Cu3N (Pm-3m), -3.6% uniaxial strain along [001], other dimensions held
functional: DFT (PBEsol)
remark: without LO-TO splitting
highest phonon wavenumber at q = 0 (without LO–TO splitting): 832 cm^-1
measured: Cu3N (cubic anti-ReO3, Pm-3m): highest zone-centre phonon 629.1 cm⁻¹ (film, FTIR reflectivity and transmissivity)

InAlPSb (Pmm2), -3% uniaxial strain along [001]
functional: PET-OMAD-S+D3(BJ) (machine-learned potential)
atomic volume: 25.9 A^3/atom

Y2ScInN4 (I4/mmm)
functional: DFT (PBE)
me*: 0.12 m₀

Ga4P3As (Amm2)
functional: r2SCAN meta-GGA
remark: without LO-TO splitting
highest phonon wavenumber at q = 0 (without LO–TO splitting): 363 cm^-1

alpha-MoHg2O4 (C2/c), uniaxial strain ε = +2.4% along [001]
functional: GLLB-SC
reciprocal of the direction-averaged inverse hole effective mass: 0.682 m₀

Cs3CoBr5 (I4/mcm), spins ferromagnetic
functional: rSCAN
net magnetization: 0.33 Bohr magnetons per atom

MoSe2, sheet, +1% biaxial strain in its plane
functional: DFT (PBEsol)
ionization potential (IP): 5.41 eV

Sn2ZrHfSe8 (C2), (010) plane strained biaxially by -2%
functional: DFT (PBEsol)
longest Sn–X distance (X = first-shell neighbor): 2.556 Å
strain along the (010) plane normal: 2.086 %

HfPbO2S (P4/mmm)
functional: DFT-LDA
theoretical Eg (direct): 1.412 eV

NdGa (Cmcm), +2% biaxial strain in the (010) plane, other dimensions held
functional: PET-OMat-S (machine-learned potential)
E_strained − E_unstrained: 7.346 meV per atom
mean in-plane stress (negative in compression): 2.164 GPa

Al8Cu3Co (C2), (001) plane strained biaxially by +0.5%
functional: DFT (PBEsol)
longest Al–X distance (X = first-shell neighbor): 3.180 Å
strain along the (001) plane normal: -0.557 %

Zr2LaNaO6 (I-42m), (001) plane strained biaxially by +1%
functional: PET-MAD-S 1.6+D3(BJ) (machine-learned potential)
E_strained − E_unstrained: 2.460 meV per atom
mean in-plane stress (negative in compression): 2.880 GPa

Pb3Y (Pm-3m), constrained to the CaPb3 lattice
functional: DFT (PBEsol)
remark: doubtful: the k-mesh, or the interpolation on it, may be too coarse
electronic density of states near the Fermi level (within about 0.2 eV): 0.523 states/eV per atom
average Fermi velocity: 6.010 10⁵ m/s

chalcopyrite BeSiN2, [001] axis strained by +2.4%, remaining dimensions unchanged
functional: DFT (PBE)
⟨dNN⟩: 1.773 Å
minimum distance from Be to its nearest neighbors: 1.794 Å
longest Be–X distance (X = first-shell neighbor): 1.794 Å

Co2PCl (R3m), 2 GPa
functional: rev-vdW-DF2
electronic density of states near the Fermi level (within about 0.2 eV): 0.477 states/eV per atom
average Fermi velocity: 2.532 10⁵ m/s
spin polarisation in the vicinity of the Fermi level: -14.63 %
largest single-site spin moment (m_max): 1.520 μB

CuI2, 2D sheet
functional: DFT (PBEsol)
lowest zone-centre optic mode frequency (negative when imaginary): 55.78 cm^-1

PtCo4Fe5 (P4/mmm)
functional: WC
remark: doubtful: it includes the strain energy of another functional's geometry
ΔHf: -0.06 eV/atom

Li3N (P6/mmm), +1% biaxial strain in the (0001) plane, other dimensions held
functional: DFT (PBEsol)
remark: without LO-TO splitting
highest phonon wavenumber at q = 0 (without LO–TO splitting): 688 cm^-1

CrMnP2 (P-3m1)
functional: DFT (PBE)
ΔHf: -0.49 eV/atom

AlMo3 (Fm-3m)
functional: SevenNet-l3i5 (machine-learned potential)
remark: without LO-TO splitting
highest phonon wavenumber at q = 0 (without LO–TO splitting): 263 cm^-1

Sc2CaGe2 (P4mm)
functional: DFT (PBE)
remark: doubtful: the gap is so narrow that the bands may be crossed or inverted
theoretical energy band gap: 0.14 eV

PbBi2RuO6 (R32), at 6 GPa
functional: HSE06 hybrid DFT
theoretical energy band gap: 1.50 eV

ordered Zn3P0.5As1.5 (R-3m)
functional: PET-OMAD-S (machine-learned potential)
lowest zone-centre optic mode frequency (negative when imaginary): -68.73 cm^-1

Mg2LaTaO6 (R-3), +1% biaxial strain in the (0001) plane
functional: HSE06@PBE
theoretical energy band gap: 5.99 eV

ordered In0.5Ga0.5Sb (Pmc21)
functional: PET-OMat-S+D3(BJ) (machine-learned potential)
atomic volume: 31.8 A^3/atom

TiPbO2Te (Pmm2)
functional: r2SCAN meta-GGA
remark: doubtful
electronic density of states near the Fermi level (within about 0.2 eV): 0.093 states/eV per atom

VInSr2O6 (Fm-3m), constrained to the Sr2InTaO6 lattice
functional: r2SCAN meta-GGA
remark: doubtful
reciprocal of the direction-averaged inverse hole effective mass: 1.310 m₀

AlGaMg3O6 (R3m), uniaxial strain ε = +1% along [0001]
functional: r2SCAN+rVV10
E_strained − E_unstrained: 0.764 meV per atom
uniaxial stress (tension positive): 2.261 GPa

B2 AlSc, (001) plane strained biaxially by -1.5%
functional: optB88-vdW
theoretical energy band gap: 0.00 eV

PbHfSr2O6 (C2/m)
functional: MS2
remark: doubtful
reciprocal of the direction-averaged inverse hole effective mass: 2.192 m₀

PtMgSr3O6 (R-3c)
functional: HSE06@PBE
theoretical energy band gap: 4.59 eV

RuCo3 (R-3m), -3% biaxial strain in the (0001) plane, other dimensions held
functional: DFT (PBE)
net magnetization: 0.97 Bohr magnetons per atom